formula & symmetry & system & functional & remark & result & experiment \\
\hline
ZnAl$_2$O$_4$ & P$\bar{4}$2m & - & GW (G0W0 from r2SCAN) & - & theoretical smallest direct gap 5.937 eV & - \\
BeHgZnCdS4 & Cm & - & GLLB-SC & - & theoretical smallest direct gap 2.342 eV & - \\
PtGe$_2$O$_4$ & P2$_1$/c & - & DFT (LDA) & - & theoretical smallest direct gap 0.790 eV & - \\
Sr$_2$CuO$_2$I & R$\bar{3}$m & -0.8% (0001) biaxial strain & GW (G0W0 from r2SCAN) & - & theoretical smallest direct gap 3.779 eV & - \\
Ba$_4$Mg$_4$AsP$_3$O$_2$ & Amm2 & (010) biaxial strain, ε$_∥$ = -4.5%, ε$_⊥$ = 0 & hybrid DFT (HSE06) & - & theoretical smallest direct gap 0.620 eV; mean in-plane stress, positive in tension -7.534 GPa & - \\
Mg$_2$PN$_3$ & Cmc2$_1$ & ε_[010] = -1.2%, uniaxial & hybrid DFT (HSE06) & - & theoretical smallest direct gap 5.858 eV; energy relative to the unstrained cell 1.110 meV/atom; uniaxial stress, positive in tension -2.676 GPa & - \\
C$_{18}$H$_8$B$_2$N$_4$O$_4$ & P$\bar{1}$ & pressure: 1 GPa & HSE06+D3(BJ) & - & theoretical smallest direct gap 1.504 eV & - \\
8H-ZnS & P6$_3$mc & (11$\bar{2}$0) biaxial strain, ε$_∥$ = +2.4%, ε$_⊥$ = 0 & hybrid DFT (HSE06) & - & theoretical smallest direct gap 3.017 eV; energy relative to the unstrained cell 10.88 meV/atom; mean in-plane stress, positive in tension 3.802 GPa & unstrained ZnS (8H, P63mc): band gap 3.83 eV \\
α-TeO$_2$ & P4$_1$2$_1$2 & ε_[001] = -2%, uniaxial & DFT (LDA) & - & theoretical smallest direct gap 2.974 eV & unstrained TeO2 (alpha-TeO2 (paratellurite), P41212): smallest direct gap 3.79 eV (powder, diffuse reflectance spectroscopy) \\
Li$_2$Ge$_2$Se$_3$ & C2/m & - & hybrid DFT (HSE06) & - & theoretical smallest direct gap 1.550 eV; median energy of the optical transitions 3.751 eV & - \\
MgCdHfO$_4$ & Imma & - & hybrid DFT (HSE06) & - & theoretical smallest direct gap 4.306 eV & - \\
CsKZn2As2 & P-3m1 & - & hybrid DFT (HSE06) & - & theoretical smallest direct gap 1.042 eV; hole mass (harmonic mean over directions) 0.155 m_e & - \\
Ba$_3$SrNi$_4$O$_8$ & Imm2 & ε_[001] = +1%, uniaxial & MS2 & - & theoretical smallest direct gap 1.099 eV & - \\
PbCu4SiS4Se2 & Cm & -2.4% biaxial strain parallel to (001) & HISS & doubtful & theoretical smallest direct gap 0.308 eV & - \\
PbZn$_2$S$_3$ & P3m1 & - & DFT (r2SCAN) & - & theoretical smallest direct gap 1.535 eV & - \\
CH$_6$N$_4$O$_4$ & P2$_1$/c & - & DD-r2SCANH & - & theoretical smallest direct gap 5.513 eV & - \\
GeH3Cl & Cmc21 & at 1 GPa & MGGAC & - & theoretical smallest direct gap 5.981 eV & - \\
AgInP$_2$SeS$_5$ & P1 & - & DFT (r2SCAN) & - & theoretical smallest direct gap 1.910 eV & - \\
H6InGaN2F6 & Cm & -2% biaxial strain in the (001) plane & HSE06@PBE & - & theoretical smallest direct gap 6.807 eV & - \\
Pb$_2$ScBiO$_6$ & R$\bar{3}$ & +1.5% [0001] uniaxial strain, lateral dimensions fixed & optPBE-vdW & - & theoretical smallest direct gap 1.613 eV & - \\
GeS$_2$ & P4$_2$/nmc & - & HSE06+D3 & - & theoretical smallest direct gap 2.634 eV; hole mass (harmonic mean over directions) 1.061 m_e & - \\
ZnSnSb$_2$ & I$\bar{4}$2d & ε_[100] = +3%, uniaxial & HISS & - & theoretical smallest direct gap 0.753 eV; energy relative to the unstrained cell 4.913 meV/atom; uniaxial stress, positive in tension 1.723 GPa & unstrained ZnSnSb2 (chalcopyrite, I-42d): band gap 0.4 eV (298 K) \\
InGa2AlAs4 & Pm & - & PBE0@PBE & - & theoretical smallest direct gap 1.614 eV & - \\
PS$_2$ & C2/m & at the lattice parameters of AsS$_2$ & HSE06+D3 & - & theoretical smallest direct gap 2.050 eV; hole mass (harmonic mean over directions) 0.306 m_e & - \\
In$_2$Al$_2$PAs$_3$ & Cmm2 & -3% (001) biaxial strain & DFT (LDA) & - & theoretical smallest direct gap 0.770 eV & - \\
Ti$_2$SnSSe$_5$ & P3m1 & at the lattice parameters of Hf$_2$SnSSe$_5$ & GW (G0W0 from HSE06) & - & theoretical smallest direct gap 1.156 eV & - \\
SnZn$_2$F$_6$ & P$\bar{6}$2m & - & HSE06@PBE & - & theoretical smallest direct gap 4.595 eV & - \\
K2RbCs3P2 & P3m1 & - & hybrid DFT (HSE06) & - & theoretical smallest direct gap 0.867 eV & - \\
LaTlInYSe4 & P2/m & on the lattice of LaTlInBiSe4 & hybrid DFT (HSE06) & - & theoretical smallest direct gap 1.798 eV & - \\
GeAs2Te4 & R-3m & -2% uniaxial strain along [11-20] & hybrid DFT (HSE06) & - & theoretical smallest direct gap 0.452 eV & - \\
C$_6$H$_3$F$_5$O$_3$Se & P$\bar{1}$ & pressure: 0.5 GPa & DD-r2SCANH & - & theoretical smallest direct gap 6.595 eV & - \\
chalcopyrite AgGaS$_2$ & I$\bar{4}$2d & +1.2% (100) biaxial strain & r2SCAN0 & - & theoretical smallest direct gap 3.170 eV; median energy of the optical transitions 8.007 eV & unstrained AgGaS2 (chalcopyrite, I-42d): band gap 2.7 eV (298 K) \\